First-principles data

MoTiSnS6 [P3m1] by r2SCAN+rVV10 → ρ_calc 4.194 g/cm³, mean NN distance 2.467 angstrom, cell parameter a 3.451 angstrom, lattice parameter c 17.46 angstrom, average distance from the Mo site to its 6 nearest neighbors 2.456 angstrom
α-rhombohedral boron, +0.8% biaxial strain in the (11-20) plane by GGA-PBEsol → me* 0.66 mₑ; vs observed: unstrained B (β-rhombohedral, R-3m): electron mass 4.5 m_e
C7H5Br2NO2 [P-1], -2% uniaxial strain along [001] by r2SCAN+rVV10 → V/N 11.8 Å^3/atom; vs observed: unstrained C7H5Br2NO2 (P-1): volume 12.35 Å³/atom (293 K, diffraction)
Ga4Ru5Mn [P4/mmm] by MACE-MPA-0 (machine-learned potential) (remark: without LO-TO splitting) → highest optical phonon frequency at Γ 248 cm-1
Sn3GaNb2 [Fdd2] by HSE → formation energy -0.15 eV/atom
Pb3CdZr5 [P6_3/mcm], +1% biaxial strain in the (0001) plane by mTASK → density of electronic states g(E) within roughly 0.4 eV on either side of the Fermi level 0.658 states/eV per atom
C6H12Se2 [P-1] by M08-HX → computed Eg^dir 5.321 eV
LuN2 [Fm-3m] by rMS-RPBEl → density of electronic states g(E) within roughly 0.2 eV on either side of the Fermi level 1.247 states/eV per atom, mean carrier speed at the Fermi energy 3.500 10⁵ m/s